Computed values

When platinum-site gold (Au_Pt) (site 3 of 4) in HfPt₉Sn₂ (No. 123) (1 out of 36) is calculated with BEEF-vdW, the density of states within about 0.4 eV of the Fermi level is 0.279 states/eV per atom.
When a neutral gallium-on-titanium antisite (Ga_Ti) in Ti₃Ir₂Ga₃ (No. 189) (24-atom supercell) is calculated with r2SCAN, the density of states within about 0.4 eV of the Fermi level is 0.437 states/eV per atom.
We ran HSE06 on YTlSeTe (No. 187) and found that its calculated band gap is 1.45 eV.
We ran r2SCAN on ScRh₃Si₇ (No. 167) and found that its lattice constant a is 7.528 Å and its lattice constant c is 19.63 Å. Measurements on ScRh3Si7 (R-3c) find a = 7.506, c = 19.691 Å (diffraction).
When phosphorus-site sulfur (S_P) (9-fold site) in YbRh₆P₄ (No. 143) (1 out of 12) is calculated with r2SCAN+SOC (remark: doubtful: it includes the strain energy of another functional's geometry), the substitution energy is 1.81 eV.
We ran r2SCAN on CuLi₄ (No. 87) and found that its lattice constant a is 6.251 Å, its lattice constant c is 4.078 Å, its density is 1.903 g/cm³, its mean distance to the nearest neighbour is 2.734 Å and its mean distance from Cu to its 12 nearest neighbours is 2.797 Å.
When the (010) surface of Ga₂SSe₂ (No. 8) (d_slab = 11.3 Å) is calculated with r2SCAN, the electron affinity is 4.05 eV.
We ran r2SCAN on Ga substituting for Mg in MgO (Fm-3m) (3.7% Ga) (remark: doubtful) and found that its net spin moment of the cell is 1 μB and its largest spin moment on one atom is 0.409 μB.
When MgZn₃O₄ (No. 12) is calculated with MACE-MPA-0 (machine-learned potential), the formation energy is -1.84 eV/atom.
We ran mBEEF on a neutral aluminum vacancy (V_Al) in ZnGa₈Al₂ (No. 123) (33-atom supercell) and found that its density of states within about 0.4 eV of the Fermi level is 0.375 states/eV per atom.
When the (311) surface of antifluorite Mg₂Si (d_slab = 22.9 Å) is calculated with PBEsol, the calculated band gap is 0.00 eV. In experiments on bulk Mg2Si (Fm-3m), the band gap is 0.77 eV (extrapolated to 0 K).
When gallium-site aluminum (Al_Ga) in Ti₃Ga₂O (No. 213) (1 out of 8) is calculated with r2SCAN, the substitution energy is 0.03 eV.